Formula; Space group; Case; Functional; Remark; Result; experimental value
CdIn2Se4; I-42m; (101) surface, 15.9 Å film; GGA-PBEsol; -; CBM depth below vacuum 5.0 eV; -
ZrSiC2; P3m1; (11-20) surface, 4.9 Å film; GGA-PBEsol; -; "avg. NN distance rNN 1.946 angstrom; slab thickness d between the centres of the outermost atoms 3.639 angstrom; minimum interatomic distance 1.789 angstrom"; -
ordered Zr0.25Ti0.75O2; C222; neutral vacant O site (site 3 of 3), 36-atom cell, chemical potentials of the pure elements; r²SCAN; doubtful: it includes the strain energy of another functional's geometry; formation enthalpy 5.0 eV; -
WGeSi(110); I4mm; slab thickness = 9.2 Å; GGA-PBEsol; -; γ_surf 2.2 J m-2; -
HP3-silicon disulfide; -; -; PET-MAD-S 1.6 (machine-learned potential); -; formation energy from the elements -0.8 eV atom⁻¹; SiS2 (Ibam): formation enthalpy -250.6 kJ/mol (298 K)
CaCl2 (calcium chloride); Fm-3m; (111)-oriented surface, slab thickness = 7.6 Å; HSE06@PBE; -; calculated minimum vertical band gap 6.975 eV; bulk CaCl2 (Pnnm): band gap 10.5 eV (single crystal, XPS and quantum yield)
NbNO; C2/m; -; GGA-PBEsol; -; formation energy from the elements -1.8 eV atom⁻¹; -
NaCaLaI6; P312; (11-20) surface, 11.9 Å film; GGA-PBE; -; "avg. NN distance rNN 3.098 angstrom; slab thickness d between the centres of the outermost atoms 11.70 angstrom; minimum interatomic distance 2.950 angstrom"; -
ordered Zn0.25Cd0.75Te; Pm-3m; -; PET-OMAD-S (machine-learned potential); -; bulk modulus 60 GPa; -
InTeI; P21/c; -; PBE+D3(BJ); -; calculated minimum vertical band gap 1.028 eV; -
ordered In0.5Ga0.5Se; Pm; -; PBE+D3(BJ); -; formation energy from the elements -0.5 eV atom⁻¹; -
Ca3CdO4(110); P4/mmm; slab thickness = 9.5 Å; r²SCAN; -; ionisation energy 4.3 eV; -
Mg3Al2N4; C2/c; neutral Al vacancy, 36-atom cell; GGA-PBEsol; -; "mean outward relaxation of the nearest neighbours around the defect 0.157 angstrom; largest displacement magnitude among host-lattice atoms 1.856 angstrom"; -
WTiN2; P-3m1; -; GGA-PBEsol; -; DOS within ~0.2 eV of EF 0.214 states/eV per atom; -
ordered W0.5Mo0.5O3; P4mm; substitutional Nb on the W site, 1 out of 4; GGA-PBE; -; ΔE_sub -0.1 eV; -
TiMo; Cmmm; -; GGA-PBE; -; average volume per atom 16 Å³ per atom; -
HfSnSe4; P2/m; two-dimensional crystal, 1-layer; PBE+D3(BJ); -; workfunction 5.8 eV; -
TlBiSeTe(11-20); R3m; slab thickness = 6.5 Å; GGA-PBE; -; CBM depth below vacuum 4.0 eV; -
ordered AlAs0.8Sb0.2; R3m; -; r²SCAN; -; calculated minimum vertical band gap 1.265 eV; -
2H-zinc(II) selenide; -; -; HSE06@PBE; -; calculated band-gap energy 2.4 eV; band gap 2.8 eV (wurtzite, 0 K, direct)
In2Al5GaAs8; Imm2; -; SCAN; -; CBM effective mass 0.12 m_e; -
MnCo2; P-3m1; -; r²SCAN; doubtful: it includes the strain energy of another functional's geometry; formation energy from the elements 0.4 eV atom⁻¹; -
InGaS3; R3c; -; PET-MAD-S 1.6 (machine-learned potential); -; "elastic constant C44 6.03 GPa; isotropic Poisson ratio (VRH) 0.410; longitudinal wave speed cL in a polycrystal 4.505 km s⁻¹; transverse acoustic velocity vT in polycrystalline form 1.761 km s⁻¹; Debye temperature (elastic) 218.3 K"; -
MgSiO3 (magnesium metasilicate); C2/m; -; rigid-ion Morse (force field); -; average volume per atom 9 Å³ per atom; MgSiO3 (Pbca): volume 10.41 Å³/atom (diffraction)
ordered Mg0.5Zn0.5O(110); P4/mmm; slab thickness = 4.3 Å; GGA-PBE; -; ionisation energy 4.7 eV; -
K2MgH2F2(001); I4/mmm; slab thickness = 6.6 Å; HSE06@PBE; -; ionisation energy 5.1 eV; -
Pd (palladium); -; (111)-oriented slab, with a thickness of about 13 Å; GGA-PBEsol; -; DOS within ~0.2 eV of EF 2.194 states/eV per atom; -
CdPb(11-20); P-6m2; slab thickness = 8.5 Å; PW91; doubtful; DOS within ~0.2 eV of EF 0.496 states/eV per atom; -
In6Se5S; Cm; -; SevenNet-0+D3(BJ) (machine-learned potential); -; formation energy from the elements -0.5 eV atom⁻¹; -
KSbS2; C2/c; (001) surface, 11.9 Å film; GGA-PBE; -; ionisation energy 4.8 eV; -
Sc3In2GaN6; R3; -; PBE0; -; calculated band-gap energy 3.3 eV; -
SrGaGe; P-6m2; -; r²SCAN; doubtful: the k-mesh, or the interpolation on it, may be too coarse; "lattice parameter along the a axis 4.269 angstrom; cell parameter along the c axis 4.715 angstrom; mean Ga–neighbor distance (3 nearest neighbors) 2.465 angstrom"; -